* Ni3GaSb [P-6m2]: r2SCAN elastic shear modulus 70 GPa, E-modulus 182 GPa
* Na3CoF6 [R-3], no spin: r2SCAN+U ρ 3.19 g cm⁻³
* Na2Cr3As3 [Pm]: r2SCAN maximum local magnetic moment 2.92 Bohr magnetons, volume magnetization μ0M 0.00 T, magnitude of the spin polarisation P at the Fermi energy 5 %
* Cs2Zn3Se4 [Ibam]: HSE06 theoretical Eg 3.2 eV
* La3Zr2N5I2 [I4/mmm]: r2SCAN net magnetization 0.0 μB per atom
* Ba2IrO4 [I4/mmm]: r2SCAN+rVV10 (remark: the magnetic order is undecided) net magnetization 0.1 μB per atom
* CoGe(BO3)2 [R-3]: r2SCAN+U (remark: the magnetic order is undecided) maximum local magnetic moment 2.66 Bohr magnetons, volume magnetization μ0M 0.40 T, min(E_non-FM) − EFM 0.0 meV per magnetic atom
* tetragonal Nd2MoO6 [I4_1/acd]: r2SCAN+rVV10 ρ 6.29 g cm⁻³, formation energy with respect to competing phases 5 meV per atom
* LiY2CuTe4 [R3m]: r2SCAN ρ 5.50 g cm⁻³, formation energy with respect to competing phases 21 meV per atom, atomisation energy per atom 4.14 eV/atom
* Fe(HF2)F2 [Cc]: r2SCAN+U net magnetization 0.0 μB per atom
* CsPb3O6 [P-31m]: r2SCAN cell volume per atom 23 A^3/atom
* Na5FeO3 [Ama2]: r2SCAN ρ 2.68 g cm⁻³, formation energy with respect to competing phases 60 meV per atom, atomisation energy per atom 3.34 eV/atom
* RbLiTe [P63/mmc]: r2SCAN cell volume per atom 34 A^3/atom
* FeAl [P4/mmm]: r2SCAN theoretical Eg 0.0 eV; vs lab value: FeAl (Pm-3m): band gap 0 eV (metallic, no gap)
* Cu2AlBS4 [I-4]: HSE06 theoretical minimum direct band gap 3.02 eV, ρ 3.72 g cm⁻³, formation energy with respect to competing phases 12 meV per atom
* wurtzite BeTe [P6_3mc]: HSE06 theoretical Eg 2.9 eV; vs lab value: BeTe (zincblende, F-43m): band gap 2.7 eV